First-principles data

r²SCAN gives Na2Nb4O11 (Cmm2) an E_form of -2.8 eV atom⁻¹.
HSE06 gives Ba2MgUO6 (Fm-3m) a calculated E_gap of 3.9 eV.
HSE06 gives CsHgBO3 (P213) a calculated E_gap of 1.8 eV.
r²SCAN gives BaMgIn3 (I-4m2) a planar-surface α_s of 43 %, a −ε_1/ε_2 at 250 nm of 1.39, a R(250 nm) of 65 %, a T_vis (daylight, 10 nm thick film) of 20 %, a difference in %R between polarizations (λ = 250 nm) of 16 points and a ratio of the two largest principal plasma energies (smaller/larger) of 1.
r²SCAN+rVV10 gives Ca4YO4N (I4/mmm) a crystallographic density D_x of 3.92 g/cm^3, a ΔE vs. competing phases of 20 meV/atom and a cohesion energy of 5.95 eV atom⁻¹.
r²SCAN gives DyOsB2 (Pnma) a modulus of rigidity (G) of 137.3 GPa and a Young's modulus (Y) of 341 GPa.
Experiment gives DyNiSb (F-43m) a volume of 20.92 Å³/atom (diffraction). r²SCAN predicts that half-Heusler DyNiSb has a volume per atom of 21 Å³/atom.
r²SCAN predicts that BaPt2Cd2 (I4/mmm) has a ⟨σ_abs⟩/V over the 700–1350 nm band for a small sphere in H₂O of 8.6 μm² per μm³ and a ⟨σ_abs⟩/V over the 400–700 nm band for a small sphere in H₂O of 16.8 μm² per μm³.